Simulation summary

Nb3Mo3PbGe (niobium molybdenum lead germanide) (R3) | HSE06 | cell volume per atom 17 Å3/atom
Na2ScRuO6 (sodium scandium ruthenium oxide) (Fm-3m) | LDA | cell volume per atom 12 Å3/atom
intermetallic Pd3Ni13 (P-6m2) | PET-OMat-S (machine-learned potential) | cell volume per atom 12 Å3/atom
intermetallic Co2Pt2Ni3 (Cm) | EAM (force field) | cell volume per atom 12 Å3/atom
C14H24Si2 (C2/m) | HSE06+D3 | cell volume per atom 10 Å3/atom; vs lab value: volume 10.27 Å³/atom (173 K, diffraction)
SrP (strontium phosphide) (P63/mmc), started as NiAs type | PBEsol | cell volume per atom 28 Å3/atom; vs lab value: SrP (P-62m): volume 28.14 Å³/atom (diffraction)
C2H8Cl2N4Te2Zn (P-1) | HSE06+D3 | cell volume per atom 16 Å3/atom
SbBS (R-3m) | r2SCAN+rVV10 | cell volume per atom 18 Å3/atom
HgSn4S2Te3 (I4/mmm) | PBEsol | cell volume per atom 28 Å3/atom
TaTiMn4B2 (tantalum titanium manganese boride) (Amm2), +1.6% uniaxial strain along [100] | r²SCAN (remark: doubtful) | cell volume per atom 12 Å3/atom
Co2CuPtIr2Si6 (Pm) | MACE-MPA-0 (machine-learned potential) (remark: doubtful: the cells may differ in a second way, such as a distortion that only some of them made, so their differences needn't come from the stated change) | cell volume per atom 14 Å3/atom
intermetallic PuGa (I4/mmm), +2.25% uniaxial strain along [110] | SevenNet-0 (machine-learned potential) (remark: doubtful) | cell volume per atom 23 Å3/atom